{"formula": "Sn4SSe2Te", "sg": "Pm", "xc": "rev-vdW-DF2", "formation energy [eV/atom]": -0.4}
{"formula": "AlTaTe₄", "sg": "P6̄m2", "xc": "TPSS", "remark": "doubtful: it includes the strain energy of another functional's geometry", "formation energy [eV/atom]": -0.2}
{"formula": "AlIr", "sg": "Pnma", "xc": "PBE", "remark": "doubtful: it includes the strain energy of another functional's geometry", "formation energy [eV/atom]": -0.6, "experimental value": "AlIr (Pm-3m): formation enthalpy -185.5 kJ/mol (powder, direct synthesis calorimetry)"}
{"formula": "ordered Ta₀.₂₅Nb₀.₇₅P", "sg": "Pmm2", "xc": "PBEsol", "remark": "doubtful: it includes the strain energy of another functional's geometry", "formation energy [eV/atom]": -1.1}
{"formula": "Hf₂MoO₈Zr", "sg": "Amm2", "xc": "PBE", "formation energy [eV/atom]": -3.0}
{"formula": "rhombohedral BaO₃Ti", "xc": "PBE", "formation energy [eV/atom]": -3.1, "experimental value": "BaO3Ti (P4mm): formation enthalpy -1659.8 kJ/mol (298 K)"}
{"formula": "Sc2InAlO6", "sg": "P-6m2", "xc": "r²SCAN", "formation energy [eV/atom]": -3.1}
{"formula": "Na6Te5O", "sg": "P31m", "xc": "PBEsol", "formation energy [eV/atom]": -0.7}
{"formula": "ordered GaP₀.₈As₀.₂", "sg": "I4̄", "xc": "PET-OMat-S+D3(BJ) (machine-learned potential)", "formation energy [eV/atom]": -0.4}
{"formula": "O₁₂ReW₃", "sg": "Amm2", "xc": "PBEsol", "formation energy [eV/atom]": -2.1}
{"formula": "AlBrEuO₂", "sg": "C2/m", "xc": "PBE+U", "formation energy [eV/atom]": -3.1}
{"formula": "C₄GdIr", "sg": "Pbam", "xc": "PBE+U", "formation energy [eV/atom]": 0.4}